{"formula": "WRu2Si", "sg": "P4/mmm", "xc": "GGA-PBEsol", "volume [Å^3/atom]": 13.3}
{"formula": "zircon-type bismuth vanadate", "xc": "MS1", "volume [Å^3/atom]": 14.6, "experiment": "volume = 14.63 Å³/atom (diffraction)"}
{"formula": "Li3InAl2Te6", "sg": "I-4", "xc": "r²SCAN", "volume [Å^3/atom]": 31.2}
{"formula": "Li2CaZnSb2", "sg": "P-4m2", "xc": "GGA-PBEsol", "volume [Å^3/atom]": 25.1}